First-principles data

Fe₄CoBi₄ (I4/m, tetragonal)
functional: MACE-MPA-0 (machine-learned potential)
remark: without LO-TO splitting
maximum zone-center phonon frequency (no LO-TO splitting): 232 1/cm

NiPdTi₂ (Pm, monoclinic)
functional: MACE-MPA-0 (machine-learned potential)
remark: doubtful; without LO-TO splitting
maximum zone-center phonon frequency (no LO-TO splitting): 243 1/cm

CsGeSbI₆ (P312, trigonal)
functional: PBEsol
remark: without LO-TO splitting
maximum zone-center phonon frequency (no LO-TO splitting): 166 1/cm

Ge5C3 (P-4m2)
functional: GFN1-xTB (tight binding)
remark: without LO-TO splitting
maximum zone-center phonon frequency (no LO-TO splitting): 631 1/cm

La₂YCu₃O₆ (C2/m, monoclinic)
functional: MACE-MPA-0 (machine-learned potential)
remark: without LO-TO splitting
maximum zone-center phonon frequency (no LO-TO splitting): 634 1/cm

Cu₂TlAlSe₄ (I4̄2m, tetragonal)
functional: SevenNet-0 (machine-learned potential)
remark: without LO-TO splitting
maximum zone-center phonon frequency (no LO-TO splitting): 329 1/cm

Sc₂Cu₂Al (Immm, orthorhombic)
functional: PBEsol
remark: without LO-TO splitting
maximum zone-center phonon frequency (no LO-TO splitting): 334 1/cm

Fe3Co2Pt (P-3m1)
functional: EAM (force field)
remark: without LO-TO splitting
maximum zone-center phonon frequency (no LO-TO splitting): 294 1/cm

PtNi₆Au (P4/mmm, tetragonal)
functional: PET-OMat-S (machine-learned potential)
remark: without LO-TO splitting
maximum zone-center phonon frequency (no LO-TO splitting): 251 1/cm

Co₅AgCu (I4mm, tetragonal)
functional: EAM (force field)
remark: without LO-TO splitting
maximum zone-center phonon frequency (no LO-TO splitting): 299 1/cm

Ca₂LiGe₃Al₄ (P4̄m2, tetragonal)
functional: MACE-MPA-0 (machine-learned potential)
remark: without LO-TO splitting
maximum zone-center phonon frequency (no LO-TO splitting): 373 1/cm

Cs₂TiClBr₅ (I4mm, tetragonal)
functional: PET-MAD-S 1.6 (machine-learned potential)
remark: without LO-TO splitting
maximum zone-center phonon frequency (no LO-TO splitting): 313 1/cm

SnMnCrO₆ (P312, trigonal)
functional: MACE-MPA-0 (machine-learned potential)
remark: without LO-TO splitting
maximum zone-center phonon frequency (no LO-TO splitting): 642 1/cm

La4RhCu3 (Pmm2)
functional: PBEsol
remark: without LO-TO splitting
maximum zone-center phonon frequency (no LO-TO splitting): 146 1/cm

CO₂ (P4₂/mnm, tetragonal)
functional: rVV10
remark: without LO-TO splitting
maximum zone-center phonon frequency (no LO-TO splitting): 2304 1/cm
experiment: CO2 (alpha-CO2 (cubic), Pa-3): highest zone-centre phonon 2344 cm⁻¹ (film, 65 K, infrared transmission spectroscopy)

Ru₄NiAl₅ (C2/m, monoclinic)
functional: SevenNet-l3i5 (machine-learned potential)
remark: without LO-TO splitting
maximum zone-center phonon frequency (no LO-TO splitting): 327 1/cm

Be2Hg3SSe4 (I-4m2)
functional: PBEsol
remark: without LO-TO splitting
maximum zone-center phonon frequency (no LO-TO splitting): 496 1/cm

V₂Ir₃Ag (P4/mmm, tetragonal)
functional: PET-OMAD-S (machine-learned potential)
remark: without LO-TO splitting
maximum zone-center phonon frequency (no LO-TO splitting): 285 1/cm

VNiSi (P6₃/mmc, hexagonal)
functional: PBEsol
remark: without LO-TO splitting
maximum zone-center phonon frequency (no LO-TO splitting): 410 1/cm

TaCoCu2 (Pmmn)
functional: SevenNet-l3i5 (machine-learned potential)
remark: without LO-TO splitting
maximum zone-center phonon frequency (no LO-TO splitting): 220 1/cm

Cs3MoO3H3 (R3)
functional: PET-MAD-S 1.6+D3(BJ) (machine-learned potential)
remark: without LO-TO splitting
maximum zone-center phonon frequency (no LO-TO splitting): 1450 1/cm

La2Pd2Tl (P4/mbm)
functional: MACE-MPA-0 (machine-learned potential)
remark: without LO-TO splitting
maximum zone-center phonon frequency (no LO-TO splitting): 119 1/cm

In₂MnSn₂S₆ (C2/m, monoclinic)
functional: MACE-MPA-0 (machine-learned potential)
remark: without LO-TO splitting
maximum zone-center phonon frequency (no LO-TO splitting): 284 1/cm

PbNi₂Cl₆ (P3̄1m, trigonal)
functional: MACE-MPA-0 (machine-learned potential)
remark: without LO-TO splitting
maximum zone-center phonon frequency (no LO-TO splitting): 263 1/cm

Ge₄H₈N₂S₂ (C2/c, monoclinic)
functional: rVV10
remark: without LO-TO splitting
maximum zone-center phonon frequency (no LO-TO splitting): 2076 1/cm

MoP (P6₃/mmc, hexagonal), (0001) plane strained biaxially by +2%
functional: LDA
remark: without LO-TO splitting
maximum zone-center phonon frequency (no LO-TO splitting): 459 1/cm
experiment: unstrained MoP (P-6m2): highest zone-centre phonon 409 cm⁻¹ (single crystal, Raman at room temperature)

Co₂In₃Ni₂ (R3m, rhombohedral)
functional: SevenNet-l3i5 (machine-learned potential)
remark: without LO-TO splitting
maximum zone-center phonon frequency (no LO-TO splitting): 277 1/cm

BaRu₂AsP (I4mm, tetragonal)
functional: HSE06
remark: without LO-TO splitting
maximum zone-center phonon frequency (no LO-TO splitting): 373 1/cm

SrC₂ (P1̄, triclinic), same cell size and shape as CaC₂
functional: WC
remark: without LO-TO splitting
maximum zone-center phonon frequency (no LO-TO splitting): 1898 1/cm
experiment: unstrained SrC2 (I4/mmm): highest zone-centre phonon 1852 cm⁻¹ (Raman)

BaCu2GaS4 (I-42m)
functional: SevenNet-0 (machine-learned potential)
remark: without LO-TO splitting
maximum zone-center phonon frequency (no LO-TO splitting): 326 1/cm

Na2AgCl (Cmcm)
functional: SevenNet-0 (machine-learned potential)
remark: without LO-TO splitting
maximum zone-center phonon frequency (no LO-TO splitting): 175 1/cm

ordered Cd₀.₂₅Mg₀.₇₅O (R3̄m, rhombohedral)
functional: SevenNet-l3i5 (machine-learned potential)
remark: without LO-TO splitting
maximum zone-center phonon frequency (no LO-TO splitting): 602 1/cm